Calculated properties

At the HSE06@PBE level, orthorhombic Ta3SbO10 (Pmm2) shows a calculated band gap of 2.89 eV. At the PBE+U level, hexagonal GdV6Pb2Sn4 (P6/mmm) shows an E_f of -0.07 eV atom⁻¹. According to r²SCAN, tetragonal MnO (I-4m2) has a magnetic moment per atom of 0.00 Bohr magnetons per atom. According to MACE-MPA-0 (machine-learned potential), rhombohedral MnSnSe3 (R3) (-2% axial strain in the [0001] direction) has a V/N of 24.5 Å³/atom. According to HSE, t-Te (-1.5% biaxial (10-10) strain at constant perpendicular cell length) (remark: doubtful: the step to a band edge, which was taken from another method's bands, may not hold here) has a calculated band gap of 0.40 eV. In the lab, unstrained Te (P3221) shows a band gap of 0.33 eV. At the LAK level, monoclinic AlGaSbAs (Cm) shows a me* of 0.10 m0. At the r²SCAN level, orthorhombic CsO (Immm) shows a hole effective mass (harmonic mean over directions) of 1.723 m0. At the Stillinger-Weber (force field) level, cubic Hg4SeTe3 (P-43m) (-3.6% axial strain in the [111] direction) (remark: without LO-TO splitting) shows a highest phonon wavenumber at q = 0 (without LO–TO splitting) of 200 cm^-1. At the GGA-PBE level, monoclinic In4P2AsSb (Cm) shows a unit cell dimension a of 14.53 angstrom, a cell length b of 4.372 angstrom, a c lattice constant of 7.573 angstrom, a density ρ of 5.034 g/cm3, an average nearest-neighbor distance of 2.630 angstrom and an angle β between the conventional lattice vectors a and c of 100.0 degrees. At the DFT-LDA level, tetragonal RbCuScN2 (P-4m2) shows a magnetic moment per atom of 0.13 Bohr magnetons per atom. At the DFT-LDA level, trigonal Cd2AsI (P3m1) (remark: doubtful: it includes the strain energy of another functional's geometry) shows an E_f of -0.28 eV atom⁻¹. According to r2SCAN+rVV10, tetragonal LuFe2B2 (I4/mmm) has a magnetic moment per atom of 0.64 Bohr magnetons per atom. According to GGA-PBE, tetragonal MoO2 (-1% axial strain in the [110] direction) has a density of electronic states g(E) within roughly 0.2 eV on either side of the Fermi level of 0.293 states/eV per atom, a degree of spin polarisation around EF of 66.79 %, a maximum site-projected spin moment of 1.135 Bohr magnetons, a ΔE vs. the undeformed cell of 1.466 meV atom⁻¹ and a σ_uniaxial (tensile > 0) of -3.867 GPa. At the MACE-MPA-0 (machine-learned potential) level, orthorhombic Rb2Sr8Si3S5 (Fmm2) shows a V/N of 30.6 Å³/atom. According to GGA-PBE, rocksalt NbN has an E_f of -1.01 eV atom⁻¹. In the lab, NbN (phase not stated) shows a formation enthalpy of -59 kcal/mol (298 K). According to GGA-PBEsol, Sr2BiNbO6 (P4/mmm) has an E_f of -2.31 eV atom⁻¹. At the GGA-PBE level, CdHgS2 (P3m1) shows a density ρ of 5.892 g/cm3, an average nearest-neighbor distance of 2.580 angstrom, a unit cell dimension a of 4.224 angstrom, a c lattice constant of 6.877 angstrom and an average distance from the Hg site to its 4 nearest neighbors of 2.594 angstrom. According to GGA-PBE, tetragonal Sr2ZnN2 (I4/mmm) ((001)-plane biaxial strain: +1%) has a ΔE vs. the undeformed cell of 1.541 meV atom⁻¹ and an avg. in-plane stress (+ = tension) of 1.302 GPa. According to EAM (force field), TiTaAl2 (P3m1) (-1.2% biaxial strain in the (0001) plane) (remark: doubtful: it relaxed to a cell whose proportions differ from the given one's by over 8%) has a ΔE vs. the undeformed cell of 3.052 meV atom⁻¹ and an avg. in-plane stress (+ = tension) of -2.429 GPa. According to vdW-DF-cx, monoclinic Mg3CdZn2S6 (Pm) has a hole effective mass (harmonic mean over directions) of 0.574 m0. According to r²SCAN, a free-standing 2D crystal of WSSe (-1.6% in-plane biaxial strain) (remark: doubtful) has an electron affinity (EA) of 3.97 eV. According to PET-MAD-S 1.6 (machine-learned potential), trigonal In5GaP5Sb (P3m1) (in the unit cell of In5GaAs5Sb) has a second-order elastic constant C44 of 25.58 GPa, a Poisson's ratio (Voigt–Reuss–Hill average) of 0.223, a vL (polycrystal) of 4.242 km s⁻¹, an aggregate shear-wave velocity VS of 2.532 km s⁻¹ and a ΘD (elastic) of 273.1 K. At the GW (G0W0@PBE) level, BaTiO3 (Amm2) shows a calculated Eg^dir of 4.500 eV. As measured, BaTiO3 (P4mm) has a smallest direct gap of 3.05 eV (298 K, optical absorption). According to vdW-DF-cx, orthorhombic Zn4SSe2Te (Pmm2) (+2% axial strain in the [100] direction) has a ΔE vs. the undeformed cell of 1.819 meV atom⁻¹ and a σ_uniaxial (tensile > 0) of 1.302 GPa. At the GGA-PBEsol level, monoclinic HfRu2NiSi4 (Pm) shows an E_f of -0.52 eV atom⁻¹. According to PW91, Mg4SeTe3 (P3m1) (-0.5% biaxial strain in the (0001) plane) has a V/N of 32.8 Å³/atom. According to vdW-DF2, TiIr3O8 (P2/m) (+3% uniaxial strain along [001]) has a V/N of 11.6 Å³/atom. At the HSE06@PBE level, hexagonal CdS (+1.2% axial strain in the [0001] direction) shows a calculated Eg^dir of 2.092 eV. Experiment gives unstrained CdS (P63mc) a band gap of 2.42 eV (bulk). At the PET-OMAD-S (machine-learned potential) level, monoclinic In3Al2As4Sb (Cm) shows a V/N of 27.2 Å³/atom. According to PET-MAD-S 1.6 (machine-learned potential), a free-standing 2D crystal of HfO2 (+1.2% in-plane biaxial strain) has a ΔE vs. the undeformed cell of 5.487 meV atom⁻¹ and an avg. in-plane σ2D (tension > 0) of 2.369 N/m. At the PBE+D4 level, cinnabar-type HgSe shows a me* of 1.02 m0. As measured, HgSe (zinc blende, F-43m) has an electron mass of 0.03 m_e. At the SevenNet-l3i5 (machine-learned potential) level, orthorhombic Ru3Rh2NiAl6 (Immm) (strained +3% in shear between [001] and [100]) shows a ΔE vs. the undeformed cell of 2.350 meV atom⁻¹ and a shear stress τ of 1.879 GPa.